Within MS2, Ge3Si3N8 (space group P-6) is found to have a calculated Eg of 3.4 eV.

magnesium zinc oxide (MgZnO₂) (space group #115) was studied in optB88-vdW, where its cell volume per atom equals 12 Å³ per atom.

SnSiO₄ (space group #3) was studied in mBJ, where its hole effective mass (harmonic mean over directions) equals 9.335 m_0.

HfTi3O8 (space group Pmmm) was studied in TPSS, where its calculated Eg equals 2.1 eV.

Within SevenNet-0 (machine-learned potential), silver copper oxide (AgCu₃O₂) (space group #166) is found to have a formation energy of -0.4 eV/atom.

H2MnO2 (space group C2/m) (-1% uniaxial strain along [100]) was studied in rev-vdW-DF2, where its distance from hydrogen to the furthest atom in its first coordination sphere equals 0.980 Å and its mean transverse normal strain equals 0.313 %.

Within PBEsol, intermetallic MnCo₃ (space group #123) ((001) plane strained biaxially by -2%) is found to have a cell volume per atom of 11 Å³ per atom.

Within PBE, Si₂As₂O (space group #36) is found to have a density of 3.509 g/cm^3, a mean NN distance of 1.955 Å, a lattice constant a of 10.46 Å, a length of lattice vector b of 6.530 Å, a c of 6.152 Å and a ⟨dNN⟩ (As site, 3-fold coordination) of 2.391 Å.

Within PBEsol, MgZnSeTe (space group #25) ((001) plane strained biaxially by +0.5%) is found to have a distance from selenium to the furthest atom in its first coordination sphere of 2.580 Å and an out-of-plane strain ε⊥ for the (001) orientation of -0.630 %.

ZrSi₇C₈ (space group #156) was studied in PBE, where its density equals 3.566 g/cm^3, its mean NN distance equals 1.917 Å, its lattice constant a equals 3.141 Å, its c equals 20.92 Å and its ⟨dNN⟩ (Zr site, 4-fold coordination) equals 2.131 Å.

1T-hafnium diselenide was studied in LDA (remark: doubtful: the gap is so narrow that the bands may be crossed or inverted), where its calculated lowest direct band-gap energy E_dir equals 1.255 eV. Experimentally, it has a smallest direct gap of 2.02 eV (1T, reflectivity).

Within PBEsol, lithium indium telluride (space group #156) is found to have a lattice constant a of 4.506 Å, a c of 7.277 Å, a density of 4.891 g/cm^3 and a mean NN distance of 2.711 Å. Experimentally, LiInTe2 (tetragonal, I-42d) has a density of 4.87 g/cm³.

Within PBE+D3(BJ), copper gallium chloride (CuGaCl₄) (space group #10) is found to have a lowest optical-branch frequency at the BZ center (negative for an imaginary mode) of -27.77 cm^-1.

sodium titanium vanadium oxide (NaTiV₂O₆) (space group #8) was studied in PBEsol, where its cell volume per atom equals 12 Å³ per atom.

neodymium iron scandium oxide (Nd₂FeScO₆) (space group #123) (in the unit cell of La₂FeScO₆) was studied in r2SCAN, where its density of states N(E) averaged over approximately EF ± 0.2 eV equals 0.495 states/eV per atom and its degree of spin polarisation around EF equals 47.94 %.

hexagonal diamond Si (space group P63/mmc) (-0.5% biaxial strain in the (10-10) plane) was studied in LDA (remark: doubtful: the gap is so narrow that the bands may be inverted), where its hole effective mass (harmonic mean over directions) equals 0.269 m_0. Experimentally, unstrained Si (Fd-3m) has a hole mass of 0.49 m_e (300 K).

InGaAs2 (space group Cm) (-1.2% uniaxial strain along [100]) was studied in vdW-DF-cx (remark: doubtful: the gap is so narrow that the bands may be crossed or inverted), where its calculated Eg equals 0.0 eV. Measurements on Ga0.5In0.5As (alloy) find a band gap of 0.8 eV (polycrystal, 100 K, direct, n = 5e16 to 2.5e18 cm-3, photoconductivity).

Within PBE, tantalum niobium carbide (TaNbC₂) (space group #123) is found to have a density of states N(E) averaged over approximately EF ± 0.2 eV of 0.336 states/eV per atom and a mean magnitude of the group velocity on the Fermi surface of 8.608 10⁵ m/s.

Within r2SCAN, intermetallic Al₂Sn (space group #139) (in the unit cell of Al₂Pb) is found to have a mean magnitude of the group velocity on the Fermi surface of 12.65 10⁵ m/s.

Ti5Nb (space group Pmmm) (-2.4% biaxial strain in the (010) plane) was studied in PBE, where its lattice constant a equals 2.878 Å, its length of lattice vector b equals 4.155 Å, its c equals 8.742 Å, its density equals 5.277 g/cm^3, its mean NN distance equals 2.877 Å and its minimum first-shell coordination distance d_min of Ti equals 2.876 Å.

Within HSE06, rock-salt neodymium monoselenide is found to have a magnetic moment per atom of 1.6 Bohr magnetons per atom.

Mn3C (space group Pnma) was studied in PET-OMat-S (machine-learned potential), where its formation energy equals -0.2 eV/atom. Experimentally, it has a formation enthalpy of -3.6 kcal/mol (298 K).

Within PBEsol, copper zinc oxide (CuZn₅O₆) (space group #156) is found to have a magnetic moment per atom of 0.0 Bohr magnetons per atom.

Within PBEsol, HfCo2 (space group Fd-3m) is found to have a cell volume per atom of 13 Å³ per atom. Measurements on it find a volume of 13.68 Å³/atom (diffraction).

Within r2SCAN, lead indium vanadium oxide (Pb₂InVO₆) (space group #25) is found to have a calculated Eg of 1.5 eV.

sodium chromium niobium sulfide (NaCrNbS₄) (space group #10) was studied in PBEsol, where its magnetic moment per atom equals 0.4 Bohr magnetons per atom.

Within PBE+U, lithium silver vanadium fluoride (Li₃AgV₂F₁₂) (space group #1) is found to have a magnetic moment per atom of 0.1 Bohr magnetons per atom.

Within GFN1-xTB (tight binding), B₄AlP₄As (space group #44) is found to have a lowest optical-branch frequency at the BZ center (negative for an imaginary mode) of 36.64 cm^-1.

Within HSE06, GaAl3O6 (space group R3) is found to have a calculated lowest direct band-gap energy E_dir of 6.790 eV. When GaAl3O6 (alloy, R-3c) is measured, the band gap is 7.88 eV (film, XPS energy-loss onset).

zinc-blende ZnTe ((001) plane strained biaxially by -1%) was studied in PBE+D3, where its cell volume per atom equals 29 Å³ per atom. In experiments on unstrained ZnTe (F-43m), the volume is 28.08 Å³/atom (diffraction).

magnesium bismuth oxide (MgBi₂O₅) (space group #63) (pressure: 9 GPa) was studied in PBE, where its density of states N(E) averaged over approximately EF ± 0.4 eV equals 0.272 states/eV per atom.

zinc-blende GaP (space group F-43m) (-2% uniaxial strain along [110]) was studied in PBEsol, where its cell volume per atom equals 20 Å³ per atom. In the lab, unstrained GaP (F-43m) shows a volume of 20.24 Å³/atom (diffraction).